Computed values

Q: What does optB88-vdW give for Pb$_{4}$Hg$_{3}$S$_{6}$Se (R3m) (at 1 GPa)?
A: The V/N is 31.7 Å³/atom.

Q: What does AM05+SOC give for LiBiOSe (P4/nmm) (-1.5% biaxial strain in the (001) plane)?
A: The V/N is 17.3 Å³/atom.

Q: What does GFN1-xTB (tight binding) give for zinc-blende GaP (F-43m)?
A: The V/N is 22.5 Å³/atom.
Experimentally, GaP (F-43m) has a volume of 20.24 Å³/atom (diffraction).

Task: estimate the SCAN result for WRu$_{4}$Al$_{3}$ (Pmmm).
Answer: V/N 13.5 Å³/atom

Q: What does LDA give for ZrGa$_{2}$ (P6/mmm)?
A: The V/N is 16.9 Å³/atom.
When ZrGa2 (Cmmm) is measured, the volume is 17.69 Å³/atom (diffraction).

Q: What does rVV10 give for MoN$_{2}$F$_{4}$ (P$\bar{1}$) (+0.8% uniaxial strain along [100])?
A: The V/N is 16.1 Å³/atom.

Q: What does r²SCAN+D3(BJ) give for AlBP2 (P-4m2) (-1.5% uniaxial strain along [110])?
A: The V/N is 15.5 Å³/atom.

Task: estimate the PBEsol result for MgZn$_{4}$SSe$_{4}$ (R3m) (at 3 GPa).
Answer: V/N 21.4 Å³/atom

Task: estimate the r2SCAN result for K$_{2}$AlGaTe$_{4}$ (I$\bar{4}$2m).
Answer: V/N 32.7 Å³/atom

Q: What does BEEF-vdW give for YZrNb$_{2}$Ge$_{2}$ (P4mm)?
A: The V/N is 20.0 Å³/atom.

Task: estimate the LDA result for ordered GeS$_{0.5}$Te$_{0.5}$ (Cm) (-0.5% biaxial strain in the (001) plane).
Answer: V/N 22.3 Å³/atom

Q: What does HSE06 give for MgHfIrAl (F-43m)?
A: The V/N is 16.1 Å³/atom.

Q: What does r2SCAN give for hafnium germanate (HfGeO$_{4}$) (Pmn2$_{1}$)?
A: The V/N is 10.6 Å³/atom.
As measured, HfGeO4 (I41/a) has a volume of 10.34 Å³/atom (diffraction).

Q: What does PBEsol give for ZrPb$_{2}$CGe$_{2}$ (I$\bar{4}$m2)?
A: The V/N is 22.9 Å³/atom.

Q: What does r²SCAN+D3(BJ)-ATM give for Fr$_{2}$RbH$_{3}$ (I4/mmm)?
A: The V/N is 31.3 Å³/atom.

Q: What does PBEsol give for NiCu$_{2}$In$_{4}$ (R$\bar{3}$m)?
A: The V/N is 18.9 Å³/atom.